Simulation summary

trigonal SnSSe [P3m1] by HSE06@PBE → calculated widest gap near the Fermi level 0.946 eV, calculated gap between filled and empty levels 0.946 eV [observed: SnSSe (alloy, P-3m1): band gap = 1.59 eV (nanostructure, diffuse reflectance)]
orthorhombic Ge2Si3 [Imm2] by GGA-PBEsol → calculated widest gap near the Fermi level 0.302 eV, calculated gap between filled and empty levels 0.302 eV
tetragonal germanium monoxide [P4/nmm], Vac_O×, 32-atom supercell by r²SCAN+rVV10 → calculated widest gap near the Fermi level 0.445 eV, calculated gap between filled and empty levels 0.445 eV
CuPt-ordered Ga2PAs [R3m] by HSE06@PBE → calculated widest gap near the Fermi level 1.789 eV, calculated gap between filled and empty levels 1.789 eV [observed: Ga2PAs (alloy, F-43m): band gap = 2.0 eV (300 K)]
monoclinic HfZrTi2O8 [P2], Vac_O× (site 1 of 4), 24-atom supercell by HSE → calculated widest gap near the Fermi level 3.296 eV, calculated gap between filled and empty levels 1.069 eV
wurtzite AlN [P63mc] by HSE06@PBE → calculated widest gap near the Fermi level 5.540 eV, calculated gap between filled and empty levels 5.540 eV [observed: band gap = 6.28 eV (hexagonal, 0 K)]
rhombohedral zinc silicon nitride [R3m] by HSEsol → calculated widest gap near the Fermi level 1.825 eV, calculated gap between filled and empty levels 1.825 eV
La2LuYO6 [Pm], neutral O vacancy (next to 1 La, 2 Lu and 1 Y), 30-atom cell by r²SCAN+D3(BJ)-ATM → calculated widest gap near the Fermi level 3.402 eV, calculated gap between filled and empty levels 0.762 eV
tungsten disulfide, S_W× in a sheet, 36-atom supercell by GGA-PBE → calculated widest gap near the Fermi level 0.636 eV, calculated gap between filled and empty levels 0.476 eV
monoclinic ZrTiN2O [Cc], Vac_N× (site 1 of 2), 30-atom supercell by HSE06+D3(BJ)-ATM → calculated widest gap near the Fermi level 1.349 eV, calculated gap between filled and empty levels 0.635 eV, net spin moment of the cell 1 μB, largest spin moment on one atom 0.470 μB
rhombohedral Al2InGaO6 [R3] by LAK → calculated widest gap near the Fermi level 4.198 eV, calculated gap between filled and empty levels 4.198 eV
NaLiNb2O6 [R3], neutral Li interstitial, 40-atom cell by HSEsol → calculated widest gap near the Fermi level 3.797 eV, calculated gap between filled and empty levels 0.000 eV
monoclinic GaAl5Sb6 [Pm] by r²SCAN → calculated widest gap near the Fermi level 1.190 eV, calculated gap between filled and empty levels 1.190 eV
monoclinic Ga6P5As [Pm], Ge_Ga (site 5 of 6), 16.7% Ge substitution by LDA (remark: doubtful) → calculated widest gap near the Fermi level 0.328 eV
trigonal InGa3Se4 [P3m1] by rev-vdW-DF2 → calculated widest gap near the Fermi level 0.404 eV, calculated gap between filled and empty levels 0.404 eV
rhombohedral InAlS3 [R3c], Vac_Al×, 30-atom supercell by PBEsol+D3(BJ) → calculated widest gap near the Fermi level 1.380 eV, calculated gap between filled and empty levels 0.000 eV
rhombohedral Ru4GeSi3 [R3] by GGA-PBE → calculated widest gap near the Fermi level 0.212 eV, calculated gap between filled and empty levels 0.212 eV
tetragonal In5AlP6 [P-4m2] by r²SCAN0 → calculated widest gap near the Fermi level 2.804 eV, calculated gap between filled and empty levels 2.804 eV
HfZrO4 [P-4m2], neutral Hf vacancy, 24-atom cell by HSE06@PBE → calculated widest gap near the Fermi level 3.186 eV, calculated gap between filled and empty levels 1.585 eV, net spin moment of the cell 4 μB, largest spin moment on one atom 0.419 μB
ZnGeO3 ilmenite, B atom occupying a Zn lattice site, substitution level 1/8 by revPBE+D3(BJ) → calculated widest gap near the Fermi level 1.891 eV, calculated gap between filled and empty levels 0.000 eV
YNbO4 [P2/c] by RPBE → calculated widest gap near the Fermi level 3.375 eV, calculated gap between filled and empty levels 3.375 eV [observed: YNbO4 (C2/c): optical gap = 4.3 eV (luminescence excitation spectrum)]
CdZn3S2Se2 [P3m1], neutral Zn vacancy (next to 4 Se), 32-atom cell by GGA-PBE → calculated widest gap near the Fermi level 1.224 eV, calculated gap between filled and empty levels 0.000 eV
MgCd2ZnS4 [P3m1], Mn substituting for Zn, 1 in 4 by HSE → calculated widest gap near the Fermi level 2.597 eV, calculated gap between filled and empty levels 2.597 eV, net spin moment of the cell 5 μB, largest spin moment on one atom 4.489 μB
rhombohedral Zn2GaAl3O8 [R-3m], N_O (next to 2 Al, 1 Ga and 1 Zn), substituted fraction x = 1/16 by GGA-PBEsol → calculated widest gap near the Fermi level 2.577 eV, calculated gap between filled and empty levels 0.000 eV